LAK gives tetragonal LaCoGe3 (space group I4mm, No. 107) a volume of 19 Å³/atom. In experiments on it, the volume is 18.67 Å³/atom (diffraction).

vdW-DF-cx predicts that Ti2CS MAX phase has an elastic constant C33 of 375 GPa, an elastic constant C44 of 177 GPa and an elastic constant C66 of 124 GPa.